DFT results

TaVO4 (Cmmm, no. 65), ε_biax = +1.6% in the (001) plane | r²SCAN | calculated VBM–CBM gap 0.00 eV
Zn2SSe (P-4m2, no. 115) | HSE06 | calculated VBM–CBM gap 2.63 eV
MgCd3Zn2S6 (P3m1, no. 156), uniaxial [1-100] strain of +1.5% | PBE+D3(BJ) | calculated VBM–CBM gap 1.49 eV
InPS4 (I-4, no. 82), uniaxial [100] strain of +1% | PBE | calculated VBM–CBM gap 2.36 eV; vs measured: unstrained InPS4 (I-4): band gap = 3.44 eV
MoSSe (P-6m2, no. 187) | LDA | calculated VBM–CBM gap 0.66 eV; vs measured: MoSSe (P3m1): optical gap = 1.78 eV (film, 1 layer, 0 K, photoluminescence of the neutral exciton)
In2PAs (P-4m2, no. 115), pressure: 1 GPa | TPSS | calculated VBM–CBM gap 0.18 eV
Cd2SeTe (Cm, no. 8) | HSE06@PBE | calculated VBM–CBM gap 1.12 eV
Ni3PdIn2 (I4mm) | r²SCAN | calculated VBM–CBM gap 0.00 eV
Ba4Te3Se (Pm-3m, no. 221) | GW (G₀W₀@PBE) | calculated VBM–CBM gap 2.53 eV
Hg2ZnSe3 (C2) | GW (G₀W₀@PBE) | calculated VBM–CBM gap 1.25 eV
Ni2AuSn (P4/mmm, no. 123), ε_biax = +3.6% in the (001) plane | LDA | calculated VBM–CBM gap 0.00 eV
Cu3SbSe4 (R3m, no. 160), pressure: 1.5 GPa | PBE+D3(BJ) | calculated VBM–CBM gap 0.00 eV; vs measured: Cu3SbSe4 (I-42m) at ambient pressure: band gap = 0.31 eV
KHgCl3 (Pm-3m), at 2 GPa | TPSS | calculated VBM–CBM gap 0.00 eV
InSe, sheet | LDA | calculated VBM–CBM gap 1.72 eV
Zn2ScAl3O8 (R-3m, no. 166), ε_biax = +1.6% in the (0001) plane | PBEsol | calculated VBM–CBM gap 3.45 eV
elemental sulfur (P3_121, no. 152), ε_biax = +2.25% in the (0001) plane | HSE06@PBE | calculated VBM–CBM gap 2.94 eV; vs measured: unstrained S (native sulfur, Fddd): band gap = 2.6 eV (approximate)